Q: What does DFT-HSE06 give for Ag1 Al2 Ni1 (Fm-3m)?
A: The volume is 13.9 A^3/atom.

Q: What does DFT-PBEsol give for Ca3 Fe2 I2 O5 (I4/mmm) (remark: doubtful)?
A: The volume is 16.5 A^3/atom.

Task: estimate the DFT-r2SCAN result for Co3 Mo5 Ni2 (Cm) (at 10 GPa).
Answer: volume 12.4 A^3/atom

In experiments on Ir1 O4 Sr2 (I41/acd), the volume is 13.89 Å³/atom (diffraction).
Task: estimate the DFT-r2SCAN result for Ir1 O4 Sr2 (P4/mmm).
Answer: volume 16.5 A^3/atom

Task: estimate the SCAN+rVV10 result for C18H4Cl4As4S4 (P-1).
Answer: volume 15.7 A^3/atom

Task: estimate the PET-MAD-S 1.6 (machine-learned potential) result for Hf4ScGaN2 (P-6m2).
Answer: volume 16.6 A^3/atom

Task: estimate the DFT-r2SCAN result for Nb3Co2NiSi3 (P3m1).
Answer: volume 15.1 A^3/atom

Q: What does DFT-r2SCAN give for Ti2V2C3 (C2/m) (-2.25% biaxial strain in the (001) plane)?
A: The volume is 10.5 A^3/atom.

Q: What does DFT-r2SCAN give for Ag1 Co1 Cu4 Sn2 (Pmm2) (remark: doubtful: the cells may be in different spin or electronic states, so their differences needn't come from the stated change)?
A: The volume is 14.8 A^3/atom.

Q: What does DFT (LDA) give for Al3 Ni1 Ru1 (P3m1)?
A: The volume is 14.2 A^3/atom.

Q: What does MACE-MPA-0+D3(BJ) (machine-learned potential) give for C3H5AuClN (P21/m) (at 0.5 GPa)?
A: The volume is 12.6 A^3/atom.

Task: estimate the DFT-r2SCAN result for Li2ZnSiTe4 (I-4).
Answer: volume 29.3 A^3/atom

Experiment gives C8 O4 S2 (Pca21) a volume of 14.67 Å³/atom (diffraction).
Task: estimate the r²SCAN+D4 result for C8 O4 S2 (Pnnm).
Answer: volume 14.1 A^3/atom

Q: What does DFT-PBEsol give for C5 Nb4 Ti1 (R-3m)?
A: The volume is 10.8 A^3/atom.

Q: What does PET-OMat-S+D3(BJ) (machine-learned potential) give for C4H20B4Cl2N2O6 (P-1) (at 1 GPa)?
A: The volume is 8.9 A^3/atom.

Task: estimate the rVV10 result for S1 Te1 Ti1 (P2/m).
Answer: volume 23.8 A^3/atom